When Ti3CN2 (P-3m1) ((0001)-plane biaxial strain: +1.6%) is calculated with GFN1-xTB (tight binding), the volume is 9.6 Å³ per atom. We ran DFT-PBE on Fe (I4/mmm) and found that its volume is 10.8 Å³ per atom. In experiments on Fe (Im-3m), the volume is 11.78 Å³/atom (298 K, diffraction).